Crystal & Space group & System & Theory & Remark & Result & measured \\
\hline
KInSb4 & C2 & temperature: 300 & r2SCAN+rVV10 & - & lattice thermal conductivity in its best direction at 300 K by the Boltzmann equation in r2SCAN 1.70 W/(m K); mean lattice thermal conductivity with one isotope of each element at 300 K by the Boltzmann equation in r2SCAN 1.03 W/(m K); share of the heat-carrying phonons' scattering that is by four-phonon collisions at 300 K by the Boltzmann equation in r2SCAN 18.0 %; free path beyond which half of the heat is carried at 300 K by the Boltzmann equation in r2SCAN 18.9 nm; lattice thermal conductivity along a at 300 K by the Boltzmann equation in r2SCAN 1.70 W/(m K); lattice thermal conductivity along b at 300 K by the Boltzmann equation in r2SCAN 1.01 W/(m K) & - \\
Ge$_{3}$I$_{6}$Te$_{8}$W$_{4}$ & #149 & (10$\bar{1}$2) slab & r2SCAN+rVV10 & perhaps lowered by a distortion & surface energy 0.4 J/m2 & - \\
BiC$_{2}$CsO$_{6}$ & #4 & - & r2SCAN+rVV10 & - & density 5.02 g/cm³; energy above competing phases 31 meV/atom; cohesive energy 5.18 eV/atom & - \\
HfMoTaTi & #216 & - & DFT (r2SCAN) & - & density 11.75 g/cm³; energy above competing phases 254 meV/atom; cohesive energy 6.01 eV/atom; states at Fermi level 1.57 per eV per atom & - \\
β-cristobalite-type GeO$_{2}$ & #122 & temperature: 300 & DFT (r2SCAN) & - & lattice thermal conductivity in its best direction at 300 K by the Boltzmann equation in r2SCAN 11.96 W/(m K); mean lattice thermal conductivity with one isotope of each element at 300 K by the Boltzmann equation in r2SCAN 10.78 W/(m K); share of the heat-carrying phonons' scattering that is by four-phonon collisions at 300 K by the Boltzmann equation in r2SCAN 40.6 %; free path beyond which half of the heat is carried at 300 K by the Boltzmann equation in r2SCAN 23.6 nm; lattice thermal conductivity along a at 300 K by the Boltzmann equation in r2SCAN 11.96 W/(m K); lattice thermal conductivity along b at 300 K by the Boltzmann equation in r2SCAN 11.96 W/(m K) & GeO2 (P42/mnm): thermal conductivity = 52.9 W/(m K) (film, 1100 nm, along c, 300 K, time-domain thermoreflectance) \\
CsNbO2F2 & Amm2 & - & DFT (r2SCAN) & - & shear modulus 26 GPa; Young's modulus 67 GPa & - \\
TlEu6Ag3Te14 & P63/mcm & (10-11) surface & r2SCAN+rVV10 & perhaps lowered by a distortion & surface energy 0.5 J/m2 & - \\
Pd$_{2}$Pt & #12 & (1 3 $\bar{1}$) slab & r2SCAN+rVV10 & - & surface energy 2.0 J/m2 & - \\
Se$_{4}$Sn$_{2}$Zr & #55 & temperature: 300 & r2SCAN+rVV10 & - & lattice thermal conductivity in its best direction at 300 K by the Boltzmann equation in r2SCAN 2.63 W/(m K); mean lattice thermal conductivity with one isotope of each element at 300 K by the Boltzmann equation in r2SCAN 1.17 W/(m K); share of the heat-carrying phonons' scattering that is by four-phonon collisions at 300 K by the Boltzmann equation in r2SCAN 13.6 %; free path beyond which half of the heat is carried at 300 K by the Boltzmann equation in r2SCAN 6.8 nm & - \\
C$_{4}$Hf$_{4}$SnTi & #186 & - & DFT (r2SCAN) & - & volume 14 Å³/atom & - \\
Ba4ZnGaN4 & Cmmm & - & optB86b-vdW & - & magnetic moment 0.0 μB/atom & - \\
La$_{3}$N$_{4}$Y & #217 & - & DFT (r2SCAN) & - & formation energy -1.6 eV/atom & - \\